Computed values

PtNi3Ge2Si2 [Amm2] by SevenNet-0 (machine-learned potential) => softest optical mode frequency at q = 0 (negative if unstable) 54.40 1/cm
KO8 [I4mm] by HSE06 => calculated E_gap 0.00 eV
CsCl2 [I4/mmm] by HSE06 => calculated E_gap 3.37 eV
Na2CuTaS4 [I-42m] by HSEsol => calculated E_gap 2.14 eV
AgTl2AsTe2 [I-4m2] by r²SCAN+SOC => ΔEf -0.09 eV atom⁻¹
RaS2 [C2/c], biaxial ε∥ = +1.6%, (001) plane by HSE06 => longest S–neighbour distance in the first coordination sphere 2.108 Å, strain along the (001) plane normal -1.518 %
SnB2TiO6 [R-3] by SevenNet-l3i5 (machine-learned potential) => ΔEf -2.36 eV atom⁻¹
Ti5AlMo3Ni3 [Cmm2] by PBEsol => bulk elastic modulus 175 GPa
Ti4Ag [I4/mmm] by PBEsol => resistivity–mean free path product in the basal plane 10.20 10⁻¹⁶ Ω m², out-of-plane (c-axis) ρλ product 13.86 10⁻¹⁶ Ω m², Hill-averaged Poisson ratio 0.330, aggregate compressional wave velocity VP 5.461 km/s, transverse acoustic velocity vT in polycrystalline form 2.749 km/s, Debye temperature (elastic) 360.0 K
ZrHfRu [I4mm] by WC => density of states within about 0.2 eV of the Fermi energy 1.004 states/eV per atom, average Fermi velocity 3.133 10⁵ m/s
Li2CaPbBr6 [R3] by PBEsol => electron effective mass m* 0.96 mₑ
Cd2Zn5S7 [R3m] by PET-MAD-S 1.6 (machine-learned potential) => ΔEf -0.94 eV atom⁻¹
ZrCoGe [P4/nmm] by r²SCAN+rVV10 => mean atomic volume 15.5 Å³/atom
H3BOF4 [P-1] by PET-OMAD-S+D3(BJ) (machine-learned potential) => mean atomic volume 9.5 Å³/atom; vs expt.: volume 9.84 Å³/atom (diffraction)
ZrPt2S3Se3 [Cm] by HSE06+D3(BJ) => mean atomic volume 20.0 Å³/atom
AsS2 [C2/m], with the lattice vectors of SbS2 by HSE06+D3(BJ) => calculated E_gap 1.55 eV